DFT results

In the lab, MnGa2Se4 (I-4) shows an optical gap of 2.5 eV (at 298 K, from a Tauc plot of absorption, on a single crystal).
Q: What does HSE06 give for MnGa2Se4 (I-4)?
A: The calculated bandgap energy is 2.52 eV.

Experimentally, TeO2 (P212121) has a volume of 15.23 Å³/atom (diffraction).
Task: estimate the PBEsol result for γ-TeO$_2$ (P2$_1$2$_1$2$_1$).
Answer: atomic volume 15.1 Å3/atom

Task: estimate the MS-PBEl result for Cr3GeP (Cmcm) (remark: doubtful: it includes the strain energy of another functional's geometry).
Answer: formation energy per atom 0.12 eV/atom

Q: What does r²SCAN give for GaBr2I (C2/m) (at 4 GPa)?
A: The calculated direct gap E$_g$,dir is 3.122 eV.

Task: estimate the HSE06 result for Cu$_2$CrGaO$_4$ (P$\bar{3}$m1) (spins parallel).
Answer: maximum atom-resolved spin moment 2.895 μ_B

Q: What does r²SCAN give for MnP-type MoAs (+1% biaxial strain in the (001) plane)?
A: The longest Mo–X distance (X = first-shell neighbor) is 2.685 Å and the strain along the (001) plane normal is -0.871 %.

Task: estimate the r2SCAN+D4 result for C$_2$H$_8$N$_4$O$_3$ (P2$_1$/c) (at 1 GPa).
Answer: electron effective mass m* 2.38 m0

Q: What does vdW-DF-C09 give for Mo$_2$Nb$_2$CN (P3m1)?
A: The density of states within about 0.2 eV of the Fermi energy is 0.517 states/eV per atom.